Simulation summary

At the PBE0@PBE level, orthorhombic W3MoS8 (Imm2) shows a computed widest gap near the Fermi level of 2.005 eV and a computed gap between filled and empty levels of 2.005 eV. Measurements on Mo0.25W0.75S2 (alloy, P63/mmc) find an optical gap of 1.9 eV (1 layer, reflectance contrast at room temperature).
At the PBEsol level, tetragonal MgCd2ZnTe4 (I-4) shows a bulk modulus of 42 GPa.
At the PBE level, Cr substituting for Ti (site 2 of 4) in Ti6CN5 (P2/m) (1 in 12) shows a density of states within about 0.4 eV of the Fermi level of 0.408 states/eV per atom, a spin polarisation near the Fermi level of 0.08 %, a net spin moment of the cell of 1.532 μB and a largest spin moment on one atom of 1.822 μB.
According to AM05, Ba2GeSi (Amm2) has a computed band gap of 0.00 eV.
At the PBEsol level, monoclinic Si5Ge3 (Cm) shows an energy of formation of 0.08 eV/atom.
At the LDA level, the (110) surface plane of orthorhombic TiSnS4 (Imma) (10.0 Å thick) shows a surface energy of 0.45 J/m2.
According to PBE, the (11-20) surface plane of trigonal AuYS2 (P3m1) (4.4 Å thick) has an ionization energy of 4.86 eV.
According to PBEsol, a neutral Li vacancy (VLi) in trigonal LiInTe2 (P3m1) (36-atom simulation cell) (remark: doubtful) has a net spin moment of the cell of 0.478 μB and a largest spin moment on one atom of 0.056 μB.
At the PBEsol level, Pb substituting for Cd in AuCdSn2 (P-3m1) (1 in 9) shows a substitution energy of 0.33 eV.
At the PBE level, a neutral As vacancy (next to 3 Ga and 1 In) in InGa3As2Sb2 (Pm) (32-atom cell) shows a mean outward shift of the defect site's first shell of neighbours of -0.187 Å and a largest shift of a host atom of 1.357 Å.
At the HSE06@PBE level, P-site Si (SiP) (site 1 of 2) in rhombohedral SnP2O6 (R3) (Si doping level: 25%) (remark: doubtful) shows a computed widest gap near the Fermi level of 1.533 eV.
At the PBE level, tetragonal Ca2CuO2Cl2 (I4/mmm) shows a density of states within about 0.2 eV of the Fermi level of 0.127 states/eV per atom.
According to BLYP, tetragonal TiTaO4 (I41md) has a net moment of 0.17 μB/atom.
At the PBEsol level, the (101) surface plane of tetragonal TlGaTe2 (I4/mcm) (7.9 Å thick) shows a mean distance to the nearest neighbour of 2.739 Å, a distance between the film's outermost nuclei of 6.264 Å and a shortest distance between two atoms of 2.478 Å.
According to HSE06, the (110) surface plane of B3 AlP (7.7 Å thick) has a computed smallest direct gap of 2.536 eV. In experiments on bulk AlP (F-43m), the smallest direct gap is 3.6 eV (298 K, at zone centre).
According to PBEsol, the (010) surface plane of marcasite-type FeP2 (Pnnm) (16.8 Å thick) (remark: doubtful) has a work function of 5.23 eV.